Ba1 Na1 P1(10-11) (space group No. 189) | r2SCAN+rVV10 (remark: may be polar) | surface energy γ 0.71 J/m2
Ge3 Hf2 Sb1 (space group No. 11) | r2SCAN | mean atomic volume 19.8 A^3/atom
Mg/In co-doped AlN (Mg: 10^16.2 cm⁻³, In: 10^19 cm⁻³, growth temperature: 1100 °C, anion share: 1) | VASP (PBEsol with hybrid band edges) | thermal ionisation energy of the acceptor 1.22 eV
K2CdO2 (space group Pbcn) | r2SCAN | crystal density 3.88 g/cc | E_compound − E_competing phases -22 meV per atom | cohesive energy 2.99 eV atom⁻¹
CoAl3O6 (space group R-3), (0001) surface, no spin | r2SCAN | surface energy γ 2.45 J/m2
I1 La1 O1 (space group No. 129) | DD-RSH-CAM with spin-orbit coupling | calculated bandgap 5.25 eV; vs lab value: band gap = 4.82 eV (powder, diffuse reflectance)
Ni1 Pt1 Y2(110) (space group No. 225), spin polarisation off | r2SCAN | surface energy γ 1.13 J/m2
C15 ZrIr2 | r2SCAN | mean atomic volume 16.8 A^3/atom; vs lab value: volume = 16.61 Å³/atom (diffraction)
Al1 Sb3 Zr2 (space group No. 115) | r2SCAN+rVV10 | net magnetic moment μ 0.00 Bohr magnetons per atom
Si4 Ta1 W1 (space group No. 180), hydrogen interstitial defect (H(i)) | r2SCAN | binding energy (BE) of one additional H atom -1.31 eV | excess volume of the cell with one added H atom over the pristine cell 2.3 Å3 | net spin moment change of the simulation cell after inserting one hydrogen atom 0.00 μ_B
F1 S1 Y1 (space group No. 186) | r2SCAN+D4 | E_f -3.34 eV atom⁻¹
Al4 He1 Ti4 (space group No. 139) | r2SCAN | E_f 0.05 eV atom⁻¹